{"compound": "C12H11IN2O", "space_group": "P-1, triclinic", "method": "r2SCAN+rVV10", "V/N [Å^3/atom]": 10.4}
{"compound": "Y5Ni2Ga", "space_group": "I4/mcm, tetragonal", "method": "r2SCAN meta-GGA", "V/N [Å^3/atom]": 23.7}
{"compound": "Sc3Pt4Si4", "space_group": "Immm, orthorhombic", "method": "r2SCAN meta-GGA", "V/N [Å^3/atom]": 16.1}
{"compound": "TiIrZn2", "space_group": "P2_1/m, monoclinic", "method": "r2SCAN meta-GGA", "V/N [Å^3/atom]": 14.3}
{"compound": "Au8InGa2", "space_group": "C2/m, monoclinic", "method": "r2SCAN meta-GGA", "V/N [Å^3/atom]": 18.1}
{"compound": "Cs2AgBaBr5", "space_group": "Cmc2_1, orthorhombic", "method": "r2SCAN+rVV10", "V/N [Å^3/atom]": 38.1}
{"compound": "Ba3Au2Al9", "space_group": "Immm, orthorhombic", "method": "r2SCAN meta-GGA", "V/N [Å^3/atom]": 24.3}
{"compound": "Eu3Ag2", "space_group": "P4/mbm, tetragonal", "method": "r2SCAN meta-GGA", "V/N [Å^3/atom]": 30.7, "lab value": "volume 32.32 Å³/atom (diffraction)"}
{"compound": "mercuric subsulfate (Hg3O2(SO4))", "space_group": "P3_121, trigonal", "method": "r2SCAN+rVV10", "V/N [Å^3/atom]": 14.4, "lab value": "Hg3O2(SO4) (P31): volume 14.37 Å³/atom (diffraction)"}
{"compound": "AgCuSbO4", "space_group": "Imma", "method": "r2SCAN+U", "V/N [Å^3/atom]": 12.8}
{"compound": "Na2HgGe2S6", "space_group": "Cc", "method": "r2SCAN meta-GGA", "V/N [Å^3/atom]": 24.5}
{"compound": "Ni2ZnIn2", "space_group": "Immm, orthorhombic", "method": "r2SCAN meta-GGA", "V/N [Å^3/atom]": 15.7}
{"compound": "Pb2OsO5", "space_group": "Immm, orthorhombic", "method": "r2SCAN meta-GGA", "V/N [Å^3/atom]": 14.3}
{"compound": "SrAgCrSe3", "space_group": "P2_1/m, monoclinic", "method": "r2SCAN meta-GGA", "V/N [Å^3/atom]": 22.7}
{"compound": "Rb4GeSiSe6", "space_group": "Cm", "method": "r2SCAN+rVV10", "V/N [Å^3/atom]": 33.1}
{"compound": "Ba2Sb3", "space_group": "P2_1/c, monoclinic", "method": "r2SCAN+rVV10", "V/N [Å^3/atom]": 37.4}
{"compound": "SrPd5H8", "space_group": "P1", "method": "r2SCAN meta-GGA", "V/N [Å^3/atom]": 11.3}
{"compound": "C12H10Cl2CuN2O5", "space_group": "P-1, triclinic", "method": "r2SCAN+rVV10", "V/N [Å^3/atom]": 10.2}
{"compound": "NbCrIr6", "space_group": "P-6m2", "method": "r2SCAN meta-GGA", "V/N [Å^3/atom]": 14.3}
{"compound": "TlInF4", "space_group": "C2/c, monoclinic", "method": "r2SCAN meta-GGA", "V/N [Å^3/atom]": 16.8}
{"compound": "Sc8IrAl2", "space_group": "Immm, orthorhombic", "method": "r2SCAN meta-GGA", "V/N [Å^3/atom]": 21.5}
{"compound": "Sc4FeTe", "space_group": "C2/c, monoclinic", "method": "r2SCAN meta-GGA", "V/N [Å^3/atom]": 22.0}
{"compound": "Na3Cu2US6", "space_group": "C2/m, monoclinic", "method": "r2SCAN meta-GGA", "V/N [Å^3/atom]": 20.1}
{"compound": "spinel cadmium indium selenide", "method": "r2SCAN+rVV10", "V/N [Å^3/atom]": 26.4}
{"compound": "GaVO3", "space_group": "P2_1/m, monoclinic", "method": "r2SCAN+U", "V/N [Å^3/atom]": 11.4}
{"compound": "Mg4Co5Te3O18", "space_group": "C2/c", "method": "r2SCAN+U", "V/N [Å^3/atom]": 11.3}
{"compound": "CsBiCuTe3", "space_group": "P2_1/m, monoclinic", "method": "r2SCAN+rVV10", "V/N [Å^3/atom]": 36.6}
{"compound": "Rh4Pt4In", "space_group": "I4/mmm, tetragonal", "method": "r2SCAN meta-GGA", "V/N [Å^3/atom]": 15.0}
{"compound": "Ca2Rh5Si4", "space_group": "Fmmm, orthorhombic", "method": "r2SCAN meta-GGA", "V/N [Å^3/atom]": 17.0}
{"compound": "Ca3CuGa3Si2", "space_group": "P-62m, hexagonal", "method": "r2SCAN meta-GGA", "V/N [Å^3/atom]": 19.7}
{"compound": "C7H9N2O4P", "space_group": "P-1, triclinic", "method": "r2SCAN+rVV10", "V/N [Å^3/atom]": 9.5, "lab value": "volume 10.05 Å³/atom (298 K, diffraction)"}
{"compound": "TiAg2", "space_group": "P6/mmm", "method": "r2SCAN meta-GGA", "V/N [Å^3/atom]": 16.9}